Calculated properties

Task: estimate the r2SCAN result for Ta4Mo3 [C2/m, No. 12].
Answer: net magnetic moment 0.00 μB/atom

Q: What does Boltzmann equation in r2SCAN, with B's mass set to 92 give for YMoB4 [Pbam, No. 55] (temperature: 193, mass of: B, mass: 92.0)?
A: The mean lattice thermal conductivity at 193 K by the Boltzmann equation in r2SCAN, with one element's mass changed is 22.59 W/(m K), the lattice thermal conductivity in its best direction at 193 K by the Boltzmann equation in r2SCAN, with one element's mass changed is 24.52 W/(m K), the lattice thermal conductivity in its worst direction at 193 K by the Boltzmann equation in r2SCAN, with one element's mass changed is 20.43 W/(m K), the ratio of the best direction's lattice thermal conductivity to the worst's at 193 K by the Boltzmann equation in r2SCAN, with one element's mass changed is 1.20, the mean lattice thermal conductivity with one isotope of each element at 193 K by the Boltzmann equation in r2SCAN, with one element's mass changed is 29.75 W/(m K) and the mean width of the phonons, as a share of their frequency, at 193 K by the Boltzmann equation in r2SCAN, with one element's mass changed is 0.11 %.

Task: estimate the r2SCAN+U result for SrNi2(PO4)2 [P-1].
Answer: net magnetic moment 0.00 μB/atom

Q: What does strained cells' levels (r2SCAN, without spin-orbit coupling) give for CaBi2Te4 [R-3m]?
A: The electrons' deformation potential is 3.5 eV.

Task: estimate the r2SCAN, for the best-conducting or the mean polarisation result for Nb6RhPd [P4/mmm, No. 123] (remark: above a zero of ε1 at 0.69 eV that is too damped to count).
Answer: energy of the lowest plasmon for the best-conducting or the mean polarisation 10.65 eV

Task: estimate the r2SCAN result for the (001) facet of CdSnAsP [I2_12_12_1, No. 24].
Answer: ionization energy 5.26 eV

Task: estimate the r2SCAN result for the (111) facet of Ti6TlBi [Pm-3, No. 200].
Answer: surface energy 1.67 J/m2

Q: What does HSE06 give for Pb2In3Cl7 [Cmc2_1, No. 36]?
A: The computed least direct gap is 3.39 eV.

Task: estimate the r2SCAN+U result for NiTeO3 [Pnma, No. 62].
Answer: density 6.63 g/cm³ and energy above competing phases 44 meV/atom

Task: estimate the r2SCAN result for Ti2ZnN [Cmcm, No. 63].
Answer: resistivity at 300 K of a square wire 8 nm wide in r2SCAN, with any correction for spin-orbit coupling 47.6 μΩ cm, Drude lifetime of the electrons at 300 K in r2SCAN, with any correction for spin-orbit coupling 9.4 fs, phonon-limited resistivity at 77 K by Ziman's formula 5.85 μΩ cm, plasma energy in r2SCAN, with any correction for spin-orbit coupling 3.09 eV, rise of the phonon-limited resistivity with temperature at 300 K in r2SCAN, with any correction for spin-orbit coupling 0.415 % per K and ratio of the highest to the lowest resistivity by direction in r2SCAN, with any correction for spin-orbit coupling 2.16

Q: What does r2SCAN give for MgAl2O4 spinel [Fd-3m]?
A: The lattice thermal conductivity in r2SCAN at 300 K in the best direction is 35.72 W/(m K).

Q: What does HSE06 give for NaBiO3 [Pnma, No. 62]?
A: The computed band gap is 1.48 eV.
Experimentally, NaBiO3 (R-3) has a band gap of 2.6 eV.

Task: estimate the r2SCANh result for Sr5Nb4O15 [P-3c1, No. 165].
Answer: volume 13.2 Å³/atom
In the lab, Sr5Nb4O15 (P-3c1) shows a volume of 13.30 Å³/atom (293 K, diffraction).

Task: estimate the r2SCAN+rVV10 result for RuAsTe [P2_1/c, No. 14].
Answer: density 8.52 g/cm³, energy above competing phases -51 meV/atom and cohesive energy 4.58 eV/atom
Experimentally, it has a density of 8.58 g/cm³ (arsenopyrite type, 298 K, X-ray density).

Q: What does r2SCAN give for Ba2LuNbO6 [Fm-3m, No. 225]?
A: The formation energy is -3.41 eV/atom.

Q: What does r2SCAN give for WC-type ZrSe?
A: The width of the hyperbolic range of photon energy is 0.00 eV, the chroma C* is 2, the lightness L* is 73.7, the redness a* is 1, the yellowness b* is 2 and the share of sunlight that a flat surface absorbs is 53 %.

Task: estimate the r2SCAN result for Nb3Co [Pm-3n].
Answer: root-mean-square Fermi velocity 2.93 10⁵ m/s, plasma frequency along a 2.96 eV, plasma frequency along b 2.96 eV and plasma frequency along c 2.96 eV

Q: What does r2SCAN+rVV10 give for Ce6MgS12 [R-3, No. 148]?
A: The volume is 24.7 Å³/atom.

Q: What does r2SCAN give for Sn3WO6 [P1, No. 1]?
A: The shear modulus is 25 GPa and the Young's modulus is 63 GPa.

Q: What does Boltzmann equation in the hybrid HSE06 give for NiV2Te2O10 [P-1] (remark: without scattering by spins)?
A: The ratio of the best direction's lattice thermal conductivity to the worst's at 300 K by the Boltzmann equation in HSE06 is 1.71, the lattice thermal conductivity in its worst direction at 300 K by the Boltzmann equation in HSE06 is 1.86 W/(m K) and the mean lattice thermal conductivity in HSE06 at 300 K is 2.7 W/(m K).

Q: What does r2SCAN+rVV10 give for MnGa2 [P4/mmm]?
A: The formation energy is -0.17 eV/atom.

Q: What does r2SCAN with independent particles and HSE06's gap, at long wavelengths give for tetragonal rutile SnO2?
A: The long-wave birefringence by independent particles is 0.078 and the long-wave refractive index by independent particles is 1.93.
In the lab, SnO2 (P42/mnm) shows a size of the birefringence of 0.098 (cassiterite, at 589 nm) and a refractive index of 2 (rutile, approximate).

Task: estimate the strained cells' stresses (r2SCAN+rVV10) result for BiSiTe3 [P-31m, No. 162].
Answer: longitudinal modulus, as AMSET was given it 40 GPa

Task: estimate the DD-RSH-CAM with spin-orbit coupling result for delafossite YCuO2 [R-3m].
Answer: computed excess of the least direct gap over the band gap by DD-RSH-CAM 0.13 eV